First-principles data

Task: estimate the MACE-MPA-0 (machine-learned potential) result for Na2TiTeO6 (space group R3).
Answer: cell volume per atom 12.9 Å³ per atom

Task: estimate the r2SCAN+SOC result for LaIrPd (space group Imma).
Answer: cell volume per atom 19.4 Å³ per atom

Q: What does DFT (PBEsol) give for Sc4SnGeO4 (space group Cmmm)?
A: The cell volume per atom is 16.1 Å³ per atom.

Task: estimate the PET-OMat-S (machine-learned potential) result for Fe2Co3Ir7 (space group Cmmm).
Answer: cell volume per atom 13.2 Å³ per atom

Q: What does r2SCAN meta-GGA give for dimagnesium carbide (Mg2C) (space group Fm-3m)?
A: The cell volume per atom is 13.3 Å³ per atom.

Q: What does DFT (PBEsol) give for Nb4PdPt3Ge4 (space group Pm)?
A: The cell volume per atom is 15.7 Å³ per atom.

Task: estimate the r2SCAN+rVV10 result for Y3AsS2 (space group Immm).
Answer: cell volume per atom 22.1 Å³ per atom

Q: What does DFT (PBEsol) give for BaMn2C2 (space group I4/mmm)?
A: The cell volume per atom is 14.2 Å³ per atom.

Task: estimate the MACE-MPA-0 (machine-learned potential) result for BaRu2O6 (space group Pbam).
Answer: cell volume per atom 13.5 Å³ per atom

Task: estimate the DFT-LDA result for Co2WSiGe (space group Cmcm).
Answer: cell volume per atom 12.4 Å³ per atom

Q: What does DFT (PBEsol) give for RbLaS2 (space group R-3m)?
A: The cell volume per atom is 29.7 Å³ per atom.
When RbLaS2 (R-3m) is measured, the volume is 30.54 Å³/atom (293 K, diffraction).

Task: estimate the DFT-LDA result for CaSO (space group Imm2).
Answer: cell volume per atom 17.0 Å³ per atom

Q: What does r2SCAN meta-GGA give for CuSbTe (space group Pnma)?
A: The cell volume per atom is 28.4 Å³ per atom.

Q: What does HSE06 hybrid DFT give for cubic perovskite strontium stannate?
A: The cell volume per atom is 13.4 Å³ per atom.
Experimentally, SrSnO3 (Pnma) has a volume of 13.07 Å³/atom (diffraction).

Task: estimate the MACE-MPA-0 (machine-learned potential) result for Li12TaBi3O16 (space group R3m).
Answer: cell volume per atom 10.5 Å³ per atom

Q: What does PET-OMAD-S (machine-learned potential) give for bismuth tungstate (Bi2WO6) (space group C2/m)?
A: The cell volume per atom is 13.8 Å³ per atom.
Experimentally, it has a volume of 14.40 Å³/atom (diffraction).